Calculated properties

ScAlGeSe [I-4m2] / DFT-PBEsol / mean atomic volume 19.8 Å³ per atom
Fe2CoSn3 [Cmmm] / DFT (r2SCAN) (remark: doubtful) / mean atomic volume 18.2 Å³ per atom
ordered NaAl0.25Ga0.75PH [Cm] / DFT-PBEsol / mean atomic volume 17.0 Å³ per atom
ordered Zr0.5Ti0.5S2 [P-1] / rVV10 / mean atomic volume 21.4 Å³ per atom
CaEuFe4Si4 [Cmmm] / PET-OMat-S (machine-learned potential) / mean atomic volume 15.6 Å³ per atom
ordered MoSe0.5S1.5 [Pm] / r2SCAN+D3(BJ) / mean atomic volume 18.5 Å³ per atom
Pd7Ag6 [R-3m] / DFT (r2SCAN) / mean atomic volume 16.7 Å³ per atom
ZrNi2Cu [I4/mmm] / DFT (r2SCAN) / mean atomic volume 13.3 Å³ per atom
SrBe2N2 [I4/mcm] / DFT (r2SCAN) / mean atomic volume 11.9 Å³ per atom [experimental value: volume 11.93 Å³/atom (diffraction)]
BeCd3TeSe3 [R3m] / PET-MAD-S 1.6 (machine-learned potential) / mean atomic volume 26.9 Å³ per atom
K2AgCoH6 [P-3m1] / DFT-PBEsol / mean atomic volume 13.6 Å³ per atom
CaMnSb2 [P4/nmm] / CHGNet 0.3.0 (machine-learned potential) (remark: not the ground state) / mean atomic volume 25.5 Å³ per atom
Sc4Pt2CuCd [C2/m] / DFT (r2SCAN) / mean atomic volume 18.3 Å³ per atom
TeSe2 [R-3m] / SevenNet-0+D3(BJ) (machine-learned potential) (remark: doubtful: it relaxed to a cell whose proportions differ from the given one's by over 8%) / mean atomic volume 26.4 Å³ per atom
MoFe3Si2 [P4/mmm] / DFT (r2SCAN) / mean atomic volume 11.0 Å³ per atom
Bi3AsSe3 [P21/m] / DFT-PBEsol / mean atomic volume 28.8 Å³ per atom
Y2AuP2O [C2/m] / DFT-PBEsol / mean atomic volume 18.0 Å³ per atom
SrMg5Se6 [C2/m] / DFT-PBEsol / mean atomic volume 21.8 Å³ per atom
ordered Mg0.5Zn0.5GaAlO4 [Imm2] / MACE-MPA-0 (machine-learned potential) / mean atomic volume 10.3 Å³ per atom
ordered Si0.5Sn0.5 [C2] / DFT-PBEsol / mean atomic volume 26.4 Å³ per atom
Ra4TeSH4 [Cmmm] / vdW-DF2 / mean atomic volume 29.5 Å³ per atom
GaAlB2P4 [Cm] / DFT (r2SCAN) / mean atomic volume 15.7 Å³ per atom
Ba5SrO6 [C2/m] / r2SCAN+D3(BJ)-ATM / mean atomic volume 20.4 Å³ per atom
FeCo2Ga4 [I4/mmm] / PET-OMat-S (machine-learned potential) / mean atomic volume 13.4 Å³ per atom
BaSr2RuO5 [Imm2] / SevenNet-0 (machine-learned potential) / mean atomic volume 15.8 Å³ per atom
Ba2IrCu [R3m] / PET-OMat-S (machine-learned potential) / mean atomic volume 36.0 Å³ per atom
ordered GaP0.5Sb0.5 [P3m1] / DFT (r2SCAN) / mean atomic volume 24.4 Å³ per atom
Zr4NiPtGe2Si2 [Cm] / r2SCAN+rVV10 / mean atomic volume 16.8 Å³ per atom
ordered Zr0.5Ti0.5SiO4 [I-4] / DFT (r2SCAN) / mean atomic volume 9.4 Å³ per atom
ordered BaSi0.25Ge1.75 [R3] / DFT-PBEsol / mean atomic volume 27.0 Å³ per atom
CoIn [P6/mmm] / DFT-PBEsol / mean atomic volume 16.8 Å³ per atom
Zr2MoGe2 [P4/mbm] / PET-OMat-S (machine-learned potential) / mean atomic volume 18.0 Å³ per atom